Computed values

Crystal  Space group  Theory  Remark  Heat of formation [eV atom⁻¹]  experiment
CuGaTe2 (copper gallium ditelluride)  #12  PBE  doubtful: it relaxed to a cell whose proportions differ from the given one's by over 8%  -0.1  CuGaTe2 (I-42d): formation enthalpy -168.2 kJ/mol
β-moly disilicide  #180  r2SCAN  -  -0.4  MoSi2 (I4/mmm): formation enthalpy -131 kJ/mol (298 K, thermochemical tables)
LiBiSe3  R-3c  PBE  -  -0.2  -
ZnMgSSe  #160  PBEsol  -  -1.0  -
Ge7Si  P3m1  SCAN  doubtful: it includes the strain energy of another functional's geometry  0.0  -
PbZnY  #74  PBE  -  -0.2  -
AgNb  #221  PET-OMAD-S (machine-learned potential)  -  0.5  -
MoSiC2  #156  LDA  doubtful: it includes the strain energy of another functional's geometry  0.3  -